Simulation summary

L12 LuPt3 [Pm-3m]; r2SCAN (remark: without LO-TO splitting); highest phonon wavenumber at q = 0 (without LO–TO splitting): 166 cm^-1
Ag3Cu3Sn2 [P-6m2]; r2SCAN (remark: without LO-TO splitting); highest phonon wavenumber at q = 0 (without LO–TO splitting): 186 cm^-1
zincblende zinc oxide, +2.4% equibiaxial strain in (001), other strain components zero; PET-OMat-S+D3(BJ) (machine-learned potential) (remark: without LO-TO splitting); highest phonon wavenumber at q = 0 (without LO–TO splitting): 346 cm^-1; vs lab value: ZnO (P63mc): highest zone-centre phonon = 552 cm⁻¹ (the silent B1 mode, at 10 K, by inelastic neutron scattering, on a single crystal)
breithauptite (NiSb) [P63/mmc], at 10 GPa; PBEsol (remark: without LO-TO splitting); highest phonon wavenumber at q = 0 (without LO–TO splitting): 309 cm^-1
Al$_3$N$_2$P [#156]; r2SCAN (remark: without LO-TO splitting); highest phonon wavenumber at q = 0 (without LO–TO splitting): 732 cm^-1
rock-salt CaS [Fm-3m], -0.8% biaxial strain in the (111) plane; PBEsol (remark: without LO-TO splitting); highest phonon wavenumber at q = 0 (without LO–TO splitting): 237 cm^-1; vs lab value: unstrained CaS (Fm-3m): highest zone-centre phonon = 229 cm⁻¹ (single crystal, infrared reflection)
Cu$_3$SbTe$_4$ [#215]; LDA (remark: without LO-TO splitting); highest phonon wavenumber at q = 0 (without LO–TO splitting): 172 cm^-1
cubic barium fluoride; LDA (remark: without LO-TO splitting); highest phonon wavenumber at q = 0 (without LO–TO splitting): 256 cm^-1; vs lab value: highest zone-centre phonon = 240.9 cm⁻¹ (fluorite, single crystal, 300 K, Raman spectroscopy)
LaNi$_2$P$_2$ [#139]; PBEsol (remark: without LO-TO splitting); highest phonon wavenumber at q = 0 (without LO–TO splitting): 331 cm^-1
NbMoCo$_6$ [#187]; r2SCAN (remark: without LO-TO splitting); highest phonon wavenumber at q = 0 (without LO–TO splitting): 307 cm^-1
NbRuGa2 [I-4m2]; PET-OMat-S (machine-learned potential) (remark: without LO-TO splitting); highest phonon wavenumber at q = 0 (without LO–TO splitting): 234 cm^-1
LuAuSn [#216]; PET-OMAD-S (machine-learned potential) (remark: without LO-TO splitting); highest phonon wavenumber at q = 0 (without LO–TO splitting): 139 cm^-1
CdZnS$_2$ [#115], under biaxial strain of -1.2% in the (001) plane; PBEsol (remark: without LO-TO splitting); highest phonon wavenumber at q = 0 (without LO–TO splitting): 312 cm^-1
Li2O [Fm-3m], at 6 GPa; PBEsol (remark: without LO-TO splitting); highest phonon wavenumber at q = 0 (without LO–TO splitting): 575 cm^-1; vs lab value: Li2O (antifluorite, Fm-3m) at ambient pressure: highest zone-centre phonon = 520 cm⁻¹ (powder, Raman spectroscopy)
alpha-Sn [Fd-3m], -1% uniaxial strain along [111]; PET-OMat-S (machine-learned potential) (remark: without LO-TO splitting); highest phonon wavenumber at q = 0 (without LO–TO splitting): 180 cm^-1; vs lab value: Sn (diamond cubic (alpha-Sn), Fd-3m): highest zone-centre phonon = 198 cm⁻¹ (film, 300 K, Raman spectroscopy)
Ba$_2$N (dibarium nitride) [#166], under biaxial strain of +3% in the (0001) plane; SevenNet-l3i5 (machine-learned potential) (remark: without LO-TO splitting); highest phonon wavenumber at q = 0 (without LO–TO splitting): 180 cm^-1